K<sub>3</sub>BP<sub>2</sub> (C2/c, No. 15) | HSE06 | a 9.456 Å | cell parameter along the b axis 8.905 Å | cell length c 8.923 Å | crystal density 1.795 g/cm^3 | average nearest-neighbor distance ⟨d<sub>NN</sub>⟩ 2.454 Å | lattice angle β of the conventional cell 110.6 ° [experiment: a = 9.362, b = 8.894, c = 9.013 Å (on the paper's own axes); K3BP2 (monoclinic): density = 1.802 g/cm³ (single crystal, X-ray density)]
CdZn<sub>2</sub>O<sub>3</sub> (I-4m2, No. 119) | HSE06 | calculated lowest direct band-gap energy E<sub>dir</sub> 1.700 eV
copper aluminum ditelluride (CuAlTe<sub>2</sub>) (I-42d, No. 122), tin substituting for copper (Sn<sub>Cu</sub>), 1 out of 10 | PBEsol (remark: doubtful) | energy of substitution 2.15 eV
ZrTeS<sub>4</sub>, neutral tellurium antisite on the zirconium site (Te<sub>Zr</sub>) in a sheet, supercell of 36 atoms | r2SCAN | CBM depth below vacuum 4.79 eV